- monoclinic copper gallium aluminum oxide (Cu2GaAlO4) (C2/m, no. 12): GW (G0W0 from PBE) calculated bandgap 2.58 eV; vs measured: CuAl0.5Ga0.5O2 (alloy, R-3m): band gap = 2.84 eV (optical absorption)
- Y2SnSiO7 (Cm): PBE calculated bandgap 3.85 eV
- rhombohedral intermetallic Ni6Al7In2 (R3, no. 146): r2SCAN calculated bandgap 0.00 eV
- tetragonal tungsten nitride (W2N) (I4_1/amd, no. 141): WC calculated bandgap 0.00 eV
- rock-salt PbTe (Fm-3m), -1% biaxial strain in the (001) plane: PBEsol calculated bandgap 0.60 eV; vs measured: unstrained PbTe (Fm-3m): band gap = 0.3 eV (approximate)
- monoclinic bismuth antimonide (Bi3Sb5) (Cm, no. 8): HSE06 calculated bandgap 0.00 eV
- Nb2GeAs (P63/mmc): LDA calculated bandgap 0.00 eV
- orthorhombic TlSbTi2O6 (Amm2, no. 38): PBE calculated bandgap 1.71 eV
- wurtzite AlSb: HSE06@PBE calculated bandgap 1.60 eV; vs measured: AlSb (sphalerite, F-43m): band gap = 1.58 eV (300 K, indirect)
- TaTeSe, 2D sheet, +1.6% uniaxial strain in its plane, at right angles to a shortest lattice vector: PBEsol calculated bandgap 0.00 eV
- tetragonal SiO2 (I-4, no. 82), +1.5% biaxial strain in the (110) plane, other dimensions held: HSE06@PBE calculated bandgap 7.32 eV; vs measured: unstrained SiO2 (P3221): optical gap = 9.65 eV (low-loss EELS onset)
- tetragonal titanium vanadium oxide (TiVO4) (I-4m2, no. 119), +2% biaxial strain in the (110) plane: PBEsol+U calculated bandgap 0.00 eV
- hexagonal SiSb (P6_3/mmc, no. 194): PBEsol calculated bandgap 0.00 eV
- orthorhombic CsTiTeSe (Pmm2, no. 25): r2SCAN calculated bandgap 0.25 eV
- tetragonal hafnium zirconium oxide (HfZr4O10) (I4/m, no. 87): PBE calculated bandgap 3.29 eV
- lithium gallium telluride (LiGaTe2), 2D sheet: r2SCAN calculated bandgap 0.00 eV
- tetragonal AgBS2 (I-42d, no. 122): r2SCAN calculated bandgap 2.45 eV
- monoclinic tantalum platinum sulfide (TaPt4S10) (C2/m, no. 12), -3% biaxial strain in the (100) plane: GFN1-xTB (tight binding) calculated bandgap 0.00 eV
- trigonal Ca2AsCl (P3m1, no. 156), +3% biaxial strain in the (0001) plane: HSE06@PBE calculated bandgap 2.49 eV
- WMo3Te8 (P-6m2), +3% uniaxial strain along [0001]: LDA calculated bandgap 0.73 eV
- tetragonal lithium silver bromide (Li4AgBr5) (I4/mmm, no. 139): r²SCAN+D4 calculated bandgap 2.19 eV
- trigonal Ga2TeSe (P-3m1, no. 164): PBE+D3(BJ) calculated bandgap 0.29 eV; vs measured: GaTe0.5Se0.5 (alloy, monoclinic, C2/m): band gap = 1.8 eV (nanostructure, photoluminescence)
- tetragonal intermetallic Fe2Co3Cu3 (P4mm, no. 99), +2.4% biaxial strain in the (001) plane: PBE calculated bandgap 0.00 eV
- InAlN2 (P3m1): PBEsol calculated bandgap 0.63 eV; vs measured: Al0.5In0.5N (alloy, wurtzite, P63mc): optical gap = 2.56 eV (film, sputtered on sapphire, degenerate n-type 10^20-10^21 cm-3, Burstein-Moss shifted)
- tetragonal intermetallic Co6PtPd (P4/mmm, no. 123), on the lattice of Co6PtNi: PBEsol calculated bandgap 0.00 eV
- rhombohedral Zn3GeO4 (R3m, no. 160): HSE06 calculated bandgap 1.24 eV
- cubic sodium lithium bromide (Na3LiBr4) (P-43m, no. 215): PBE0@PBE calculated bandgap 6.13 eV
- hexagonal intermetallic CoAg3 (P-6m2, no. 187), +2% biaxial strain in the (0001) plane, other dimensions held: PBE calculated bandgap 0.00 eV
- orthorhombic intermetallic ThPt (Cmcm, no. 63): AM05 calculated bandgap 0.00 eV; vs measured: band gap = 0 eV (B_f, a metal, no gap)
- cubic intermetallic HfCu5 (F-43m, no. 216), at 10 GPa: rSCAN calculated bandgap 0.00 eV
- trigonal BAl5N5P (P3m1, no. 156), +2.4% uniaxial strain along [0001], other dimensions held: mBJ calculated bandgap 2.37 eV
- cubic perovskite KCrF3, at 2 GPa: LDA calculated bandgap 0.00 eV